First-principles data

## β-Ge3N4 (space group P63/m)
PBEsol results
calculated energy band gap: 2.1 eV

## LiNO3·H2O (space group P1, triclinic)
HSE06 results
calculated energy band gap: 5.5 eV

## orthorhombic Na$_{2}$NiSe$_{2}$ (space group Cmc2$_{1}$)
HSE06 results
calculated energy band gap: 1.9 eV

## RbAgBr2 (space group Cmcm)
HSE06 results
calculated energy band gap: 3.2 eV

## hexagonal SrNi$_{2}$Be$_{3}$Al$_{6}$ (space group P6/mmm)
PBE results
calculated energy band gap: 0.0 eV

## tetragonal rubidium hexabromotellurate (space group I4/m)
r2SCAN+rVV10 results
calculated energy band gap: 2.1 eV
experiment: Rb2TeBr6 (Fm-3m): optical gap 2.07 eV (powder, UV-visible absorption edge)

## triclinic Ba$_{2}$AgF$_{7}$ (space group P$\bar{1}$)
evGW0 results
calculated energy band gap: 4.4 eV

## tetragonal CaMgSi (calcium magnesium silicide) (space group P4/nmm)
DD-r2SCANH results
calculated energy band gap: 0.5 eV
experiment: CaMgSi (Pnma): band gap 0.26 eV (photoemission)

## monoclinic PdBrF (space group P2/c)
HSE06 results
calculated energy band gap: 1.8 eV

## cubic RbTeO$_{3}$ (space group Fm$\bar{3}$m)
HSE06 results
calculated energy band gap: 0.7 eV

## trigonal SrCd$_{2}$As$_{2}$ (space group P$\bar{3}$m1)
r2SCAN results
calculated energy band gap: 0.7 eV

## tetragonal AgGaSnSe$_{4}$ (space group I$\bar{4}$)
GW (G₀W₀@r2SCAN) results
calculated energy band gap: 2.0 eV
experiment: AgGaSnSe4 (tetragonal): band gap 1.7 eV

## thortveitite-type manganese pyroarsenate
HSE06 results
calculated energy band gap: 3.3 eV

## rhombohedral CsPd$_{2}$Se$_{3}$ (space group R$\bar{3}$m)
HSE06 results
calculated energy band gap: 1.3 eV

## orthorhombic HfNBr (hafnium nitride bromide) (space group Pmmn)
HSE06+D3 results
calculated energy band gap: 3.3 eV

## orthorhombic CsCuHfS$_{3}$ (space group Cmcm)
r2SCAN results
calculated energy band gap: 1.0 eV
experiment: band gap 1.7 eV (powder, diffuse reflectance)

## tetragonal CsKCl$_{2}$F$_{2}$ (space group P4/mmm)
r2SCAN results
calculated energy band gap: 2.8 eV

## orthorhombic Ra$_{3}$SnS$_{4}$ (space group Cmc2$_{1}$)
HSE06 results
calculated energy band gap: 2.7 eV

## monoclinic KPt$_{7}$(CN)$_{15}$ (space group C2)
HSE06 results
calculated energy band gap: 4.2 eV

## tetragonal LaInOI$_{2}$ (space group P4/nmm)
HSE06 results
calculated energy band gap: 1.6 eV

## tetragonal LaZnPO (space group P4/nmm)
GW (G₀W₀@r2SCAN) results
calculated energy band gap: 1.7 eV
experiment: band gap 1.5 eV (approximate)

## Cs2CuGeBr2Cl4 (space group I4/mmm)
r2SCAN+rVV10 results
calculated energy band gap: 0.0 eV

## CaFe2O4-type BaHo$_{2}$O$_{4}$
HSE06 results
remark: 4f levels left out
calculated energy band gap: 4.8 eV

## trigonal K$_{2}$Ta$_{2}$WO$_{9}$ (space group P31m)
HSE06 results
calculated energy band gap: 3.4 eV

## InGaS3 (space group R3m)
r2SCAN+rVV10 results
calculated energy band gap: 1.5 eV
experiment: InGaS3 (P61): band gap 2.73 eV (imaging spectroscopic ellipsometry)

## rhombohedral PbSb$_{2}$Te$_{4}$ (space group R$\bar{3}$m)
HSE06 results
calculated energy band gap: 0.4 eV

## NaOCN (space group R3m)
HSE06 results
calculated energy band gap: 5.9 eV

## orthorhombic ScSF (space group Pmmn)
HSE06 results
calculated energy band gap: 2.7 eV

## monoclinic Rb$_{2}$Ti$_{2}$O$_{5}$ (rubidium dititanate) (space group C2/m)
HSE06 results
calculated energy band gap: 5.2 eV

## ZrGeH (space group Cmcm)
r2SCAN results
calculated energy band gap: 0.0 eV

## SmLuO3 (space group P63cm)
r2SCAN results
remark: 4f levels left out
calculated energy band gap: 3.6 eV

## tetragonal TlTaO$_{2}$I$_{2}$ (space group P4/mmm)
HSE06 results
calculated energy band gap: 2.4 eV